DFT results

hcp nickel by WC => average DOS within approximately ±0.4 eV of the Fermi level 1.648 states/eV per atom, spin polarization around the Fermi energy -70.37 %, largest local magnetic moment (spin contribution) 0.609 μB; vs measured: Ni (Fm-3m): ordered moment = 0.6 μB (for Ni, reduced to saturation at 0 K)
KAgC2 (P42/mmc) by rMS-RPBEl => electron band mass 0.42 m_0
PtSe4 (P21/c), sheet, 2 layers by HSE06+D3(BJ) => E$_{vac}$ − E$_{VBM}$ 5.21 eV
(100)-oriented ScFeSi surface (#129), 7.8 Å film by HSE06 => magnetic moment 0.41 Bohr magnetons per atom
GeSi8C (Imm2), As substituting for Si (site 5 of 8), 1 in 40 by r2SCAN => average DOS within approximately ±0.4 eV of the Fermi level 0.128 states/eV per atom
(111)-oriented Sc$_2$CrH$_6$ surface (#225), 11.2 Å film by r²SCAN+rVV10 (remark: doubtful: it includes the strain energy of another functional's geometry) => specific surface energy 1.24 J/m²
SnZnSeTe (#186) by r2SCAN => theoretical minimum direct band gap 1.017 eV
MgCoAs (Pnma), (010) surface, 7.9 Å film by HISS (remark: doubtful) => theoretical bandgap 0.40 eV
Sc$_3$Fe$_8$Ga (#160), substitutional Pt on the Fe site (site 2 of 4), 12.5% Pt by PBEsol => length of lattice vector a 4.799 angstrom, c 24.38 angstrom, average of the 6 shortest interatomic distances from the doping site 2.548 angstrom, relative change in volume per atom 3.982 %
Ti3W4 (Fmm2), (100) surface, 7.9 Å film by HSE06 => work function φ 3.75 eV
Rb$_2$ScAgF$_6$ (#148) by PBEsol (remark: doubtful: the cell is unstable against strain in DFT) => elastic stiffness coefficient c$_{11}$ 49.18 GPa, elastic stiffness coefficient c$_{12}$ 66.64 GPa, elastic stiffness coefficient c$_{13}$ 39.06 GPa, elastic stiffness coefficient c$_{33}$ 55.17 GPa, elastic stiffness coefficient c$_{44}$ 4.33 GPa
Fe$_4$RuCoAl$_6$ (#65) by PET-OMat-S (machine-learned potential) => V/N 12.2 Å³ per atom
magnesium boronitride (#194) by mBEEF => theoretical maximum gap around the Fermi energy 2.115 eV, theoretical gap between the highest occupied and lowest unoccupied levels 2.115 eV
(110)-oriented CoPt$_4$Ni surface (#123), 7.7 Å film by PBEsol => work function φ 5.45 eV
Ca$_3$PBrCl$_2$ (#123) by PET-OMAD-S (machine-learned potential) => heat of formation -2.00 eV per atom
(11$\bar{2}$0)-oriented Mg$_4$IrPtSi$_2$ surface (#187), 6.3 Å film by rMS-RPBEl => work function φ 3.99 eV
MgHfPt2Bi2 (I-42d), (110) surface, 6.8 Å film by PBEsol => work function φ 4.26 eV
NbMo4 (I4/m) by r2SCAN => average DOS within approximately ±0.2 eV of the Fermi level 0.497 states/eV per atom
(010)-oriented Rb$_2$Pd$_3$S$_4$ surface (#70), 5.4 Å film by PBEsol => specific surface energy 0.79 J/m²
Mg3CdTe4 (P-4m2), I substituting for Te (next to 2 Cd and 2 Mg), 1 in 16 by HSE06 => theoretical maximum gap around the Fermi energy 2.453 eV, theoretical gap between the highest occupied and lowest unoccupied levels 0.000 eV; vs measured: Mg3CdTe4 (alloy, F-43m): band gap = 2.8 eV (film)
HfZrPd2Ge2 (Pmn21) by GAM => G$_H$ 93.23 GPa, Hill-averaged Young's modulus 231.2 GPa, maximum phonon frequency at Γ (simulation cell) 273.1 cm⁻¹, Poisson's ratio (Hill) 0.240, longitudinal sound velocity v$_l$ (polycrystalline) 5.181 km s⁻¹, aggregate shear-wave velocity V$_S$ 3.031 km s⁻¹
(0001)-oriented TiMo$_2$ surface (#164), 8.3 Å film by r2SCAN => specific surface energy 3.45 J/m²
(11$\bar{2}$0)-oriented Rh$_3$NiAl$_6$ surface (#156), 4.1 Å film by PET-OMat-S (machine-learned potential) => specific surface energy 1.51 J/m²
AgZnAlTe3 (P1) by HSE06 => V/N 30.3 Å³ per atom